Calculated properties

[HISS] tetragonal Ti₂Co₅NiAl₄ (I4/mmm, tetragonal), under uniaxial strain of +1% in the [001] direction (remark: doubtful: the cells may differ in a second way, such as a distortion that only some of them made, so their differences needn't come from the stated change): density of states within about 0.4 eV of the Fermi level = 0.347 states/eV per atom, energy relative to the unstrained cell = -8.451 meV/atom, uniaxial stress, positive in tension = -5.555 GPa
[PBEsol+DMFT] BaMnOsO6 (P-31c): largest lasting moment of a d shell in the paramagnet = 2.849 μB, largest instantaneous moment of a d shell = 3.081 μB
[r2SCAN+D3(BJ)] triclinic HgInBr₄ (P1̄, triclinic), same cell size and shape as HgGaBr₄: mean electron effective mass = 0.84 electron masses
[Hartree-Fock] Na2CdBr4 (Cmmm), -1.5% uniaxial strain along [001]: onset of strong absorption (10 per μm) = 11.47 eV, reflectance at 589 nm = 4.036 %, refractive index at 589 nm = 1.503, extinction coefficient at 589 nm = 0.000, refractive index at 193 nm = 1.571, extinction coefficient at 193 nm = 0.000
[DFT-PBEsol] trigonal K₂TiN₂ (P3̄m1, trigonal) (remark: without LO-TO splitting): highest zone-center phonon frequency = 567 cm⁻¹
[r2SCANh] MgCdZn4Se6 (P3m1), -2.25% uniaxial strain along [1-100]: calculated smallest direct gap = 1.982 eV
[DFT-HSE06] trigonal NaLi₂LaBi₂ (P3̄m1, trigonal): formation energy = -0.85 eV per atom
[DFT-PBEsol] L10 MnPt: calculated band gap = 0.00 eV [lab value: band gap 0 eV (metallic, no gap)]
[DFT-HSE06] trigonal Ti₆Y₂N (P3̄m1, trigonal): elastic constant C11 = 50.42 GPa, elastic constant C12 = 141.7 GPa, elastic constant C13 = 48.97 GPa, elastic constant C33 = 194.5 GPa, elastic constant C44 = 62.28 GPa
[DFT-PBEsol] AlB2-type VB₂ (P6/mmm, hexagonal), (0001) in-plane biaxial strain of -2.4%, no out-of-plane cell relaxation: lowest optical phonon at the zone centre (negative if imaginary) = 520.2 cm⁻¹
[DFT-r2SCAN] monoclinic MgCdHg₄S₆ (Cm, monoclinic): hole mass (harmonic mean over directions) = 0.276 m_e
[DFT-PBEsol] cubic Ca₂TiSnO₆ (Fm3̄m, cubic): calculated band gap = 3.24 eV
[DFT-r2SCAN] monoclinic PtFe₅ (C2/m, monoclinic), spin-unpolarized: volume = 10.9 Å³ per atom
[DFT-PBEsol] Mg2Sc2Ti (I4/mmm): lowest optical phonon at the zone centre (negative if imaginary) = 131.5 cm⁻¹
[DFT-HSE06] trigonal NaCaLaBr₆ (P3, trigonal): calculated smallest direct gap = 5.113 eV
[DFT-HSE06] rhombohedral RbTmO₂ (R3̄m, rhombohedral): density of states within about 0.2 eV of the Fermi level = 0.785 states/eV per atom, spin polarisation near the Fermi level = -100 %, largest spin moment on one atom = 1.946 μB